* ordered W0.5Mo0.5S0.5Se1.5 in #10, sheet, 2-layer slab: r2SCAN+rVV10 ionization potential (IP) 5.61 eV
* LuBiO3(11-20) surface in #161, 8.8 Å thin film: GGA-PBEsol ionization potential (IP) 5.40 eV
* ZrPt2S6 in #12, sheet, layer count 1: vdW-DF3-opt2 ionization potential (IP) 6.20 eV
* RbKSe5(0 1 0) surface in #8, 16.8 Å thin film: r2SCAN meta-GGA ionization potential (IP) 4.53 eV
* ordered Ga0.5Al0.5Bi(1 1 0) surface in #122, 9.0 Å thin film: GGA-PBEsol ionization potential (IP) 4.20 eV
* TlOCl in #59, sheet, 3-layer slab: HSE06+D3 ionization potential (IP) 8.37 eV
* In2GaAs3(1 0 0) surface in #36, 8.2 Å thin film: rev-vdW-DF2 ionization potential (IP) 5.04 eV
* YHBrI in R3m, sheet, 2 layers: HSEsol (remark: doubtful) ionization potential (IP) 6.88 eV
* ordered AlP0.4Sb0.6(1 0 0) surface in #44, 6.2 Å thin film: DFT-LDA ionization potential (IP) 5.07 eV
* Cs3VO2S2 in Imm2, (100) surface, 13.0 Å film: HSE06 hybrid DFT ionization potential (IP) 4.76 eV
* ZnAlPS, (11-20) film, slab thickness of about 13 Å, indexed in the ordered cell, P atoms nearest the surface replaced with N: r2SCAN meta-GGA ionization potential (IP) 5.54 eV
* SnBiSe3(0 1 0) surface in #11, 4.0 Å thin film: DFT-LDA ionization potential (IP) 4.87 eV
* Ga3Al2N2Sb3(0 1 0) surface in #8, 3.8 Å thin film: HSE06 hybrid DFT ionization potential (IP) 5.59 eV
* MgHfAs2, (11-20) film, slab thickness of about 8 Å, indexed in the ordered cell, As atoms nearest the surface replaced with P: HSE06 hybrid DFT ionization potential (IP) 4.43 eV
* HfGeO4(1 0 0) surface in #125, 7.6 Å thin film: HSE06 hybrid DFT ionization potential (IP) 8.62 eV
* Y2ScN3(11-20) surface in #164, 6.7 Å thin film: r2SCAN meta-GGA ionization potential (IP) 3.08 eV
* BeZnTe2, (010) film, ~8 Å thick ({11-20} of the parent hexagonal lattice), outermost Te replaced by S: HSE06 hybrid DFT ionization potential (IP) 6.13 eV
* YGaF6 in Fm-3m, (001) surface, 4.1 Å film: GGA-PBEsol ionization potential (IP) 8.15 eV
* ZnTe in F-43m, (110) surface, 4.3 Å film: LAK ionization potential (IP) 5.52 eV [measured: ionisation energy 5.76 eV ((110) face)]
* wolframite-type MgMoO4 in P2/c, (010) surface, 17.1 Å film: WC ionization potential (IP) 6.56 eV
* InGa2BAs4(0 1 0) surface in #8, 7.8 Å thin film: GGA-PBEsol ionization potential (IP) 5.03 eV
* Cs2PoCl2Br4(1 0 1) surface in #139, 6.3 Å thin film: r2SCAN meta-GGA ionization potential (IP) 6.65 eV
* Cs2MoOF5, (100) film, parent-cubic {110} orientation, with a thickness of about 10 Å: vdW-DF-cx ionization potential (IP) 4.18 eV
* Cs4CrTe4 in I-42m, (110) surface, 10.6 Å film: BEEF-vdW ionization potential (IP) 3.73 eV